Simulation summary

According to HSE06@PBE, defect stannite ZnIn2Se4 has a theoretical bandgap of 1.58 eV. As measured, ZnIn2Se4 (I-42m) has a band gap of 1.82 eV (film, 293 K, optical absorption).
According to rev-vdW-DF2, CrMnCl6 (R3) has an E_f of -1.17 eV atom⁻¹.
At the WC level, Al2 Ga1 (I4/mmm) shows a DOS within ~0.2 eV of EF of 0.401 states/eV per atom.
According to LAK, Na2PbGeS4 (C2/m) has a DOS within ~0.2 eV of EF of 0.070 states/eV per atom.